| crystal | space group | system | method | remark | result | experimental value |
|---|---|---|---|---|---|---|
| Nb10Ge7 | P-31m | neutral hydrogen interstitial, Nb-rich environment, 34 atoms per supercell | r2SCAN meta-GGA | - | formation energy E_f -0.08 eV | - |
| CoPdNi2 | P4/mmm | - | EAM (force field) | - | bulk elastic modulus 156 GPa | - |
| Mg5Zn | P4/mmm | - | r²SCAN-L | - | D(E) averaged from about 0.2 eV below to about 0.2 eV above EF 0.423 states/eV per atom | - |
| Rb2MnHgCl6 | R-3 | (10-10) surface, 8.4 Å film | HSE06 hybrid DFT | not the ground state | magnetization M 0.50 μB/atom | - |
| Zr6VGa2 | P-62m | (10-10) surface, 19.6 Å film | WC | - | D(E) averaged from about 0.2 eV below to about 0.2 eV above EF 1.065 states/eV per atom | - |
| GeHfO3(11-20) | R3m | slab thickness = 11.5 Å | r²SCAN+D3(BJ) | - | electron affinity (EA) 2.66 eV | - |
| ordered Rb0.2Na0.8I(010) | C2/m | slab thickness = 6.9 Å | DFT-LDA | - | electron affinity (EA) 2.34 eV | - |
| Ta3V2C5 | - | film, in (100) orientation,, ≈9-Å-thick layer, film plane {211} in the underlying cubic frame, outermost Ta exchanged for W | OFR2 | - | E_vac − EF 4.45 eV | - |
| Ti2Pt2AlSb | I-42d | - | vdW-DF2 | doubtful: it includes the strain energy of another functional's geometry | ΔEf -0.71 eV atom⁻¹ | - |
| Rh(001) | - | slab thickness = 17.0 Å | DFT-LDA | - | D(E) averaged from about 0.2 eV below to about 0.2 eV above EF 1.421 states/eV per atom | - |
| WSi4C5 | P3m1 | silicon-site boron (site 2 of 4), 1 in every 16 substituted | r2SCAN meta-GGA | - | D(E) averaged from about 0.4 eV below to about 0.4 eV above EF 0.166 states/eV per atom | - |
| Al2VO5(001) | Cmcm | slab thickness = 14.3 Å | vdW-DF-cx | - | magnetization M 0.12 μB/atom | - |
| Sr6IrRh | Amm2 | neutral strontium-site vacancy (site 2 of 4), supercell of 24 atoms | rev-vdW-DF2 | - | D(E) averaged from about 0.4 eV below to about 0.4 eV above EF 0.606 states/eV per atom | - |
| Cs2LiAgTiTe4 | P2 | - | HSE06 hybrid DFT | - | calculated band gap Eg 1.91 eV | - |
| Sn4Ge3Si5 | Pmm2 | neutral germanium-site vacancy (site 2 of 3), supercell of 24 atoms | r2SCAN meta-GGA | - | D(E) averaged from about 0.4 eV below to about 0.4 eV above EF 0.204 states/eV per atom | - |
| Pt2Au2Cu3(001) | P-1 | slab thickness = 12.3 Å | vdW-DF3-opt1 | - | calculated band gap Eg 0.00 eV | - |
| RbCoBiCl6 | P312 | (11-20) surface, 6.7 Å film | r2SCAN meta-GGA | - | electron affinity (EA) 4.55 eV | - |
| Mg5Au3(100) | I4/mcm | slab thickness = 10.6 Å | DFT-LDA | doubtful: it includes the strain energy of another functional's geometry | surface formation energy 1.23 J/m² | - |
| Ta4FeCo(100) | I422 | slab thickness = 6.0 Å | GGA-PBEsol | - | D(E) averaged from about 0.2 eV below to about 0.2 eV above EF 1.181 states/eV per atom | - |
| LaAuGe(11-20) | P-6m2 | slab thickness = 11.0 Å | GGA-PBEsol | - | D(E) averaged from about 0.2 eV below to about 0.2 eV above EF 0.596 states/eV per atom | - |
| CuAlSTe | Ama2 | - | r2SCAN meta-GGA | - | ΔEf -0.59 eV atom⁻¹ | - |
| Cu2Ge(100) | P4/nmm | slab thickness = 9.2 Å | HISS | doubtful: it includes the strain energy of another functional's geometry | surface formation energy 1.17 J/m² | - |
| Ca6ZnAl | C2/m | neutral Ca-on-Zn antisite, 32-atom cell | HSE12s | - | D(E) averaged from about 0.4 eV below to about 0.4 eV above EF 0.681 states/eV per atom | - |
| Cd3Se2Te | Fdd2 | P substituting for Se (site 2 of 3), 1 in 8 | GGA-PBEsol | - | calculated largest spacing between adjacent energy levels near the Fermi level 0.416 eV; calculated HOMO-LUMO gap 0.000 eV | - |
| MnAlSi(110) | I4mm | slab thickness = 10.6 Å | vdW-DF-C09 | - | magnetization M 0.26 μB/atom | - |
| Rb2VF2Br4 | I4/mmm | - | TASK | - | maximum local spin moment 1.139 μB | - |
| LaScTa2O8 | P2 | - | r2SCAN meta-GGA | - | ΔEf -3.49 eV atom⁻¹ | - |
| InMnTiS3 | Cmcm | neutral In-on-Ti antisite, 36-atom cell, from the pure elements | GGA-PBEsol | not the ground state | formation energy E_f 3.92 eV | - |
| Nb2MoGa2 | P4/mbm | (101) surface, 10.9 Å film | HISS | - | E_vac − EF 3.96 eV | - |
| Au2SbTe | R-3m | (11-20) surface, 4.0 Å film | r²SCAN+SOC | - | surface formation energy 0.60 J/m² | - |
| Zr2Ir2NiCuAl2 | P-4m2 | - | r2SCAN meta-GGA | - | D(E) averaged from about 0.4 eV below to about 0.4 eV above EF 0.609 states/eV per atom | - |
| NiWO4 | P2/c | - | r²SCAN+rVV10 | not the ground state | maximum local spin moment 1.677 μB | ordered moment = 2.25 μB (for Ni, by neutron diffraction, on a single crystal) |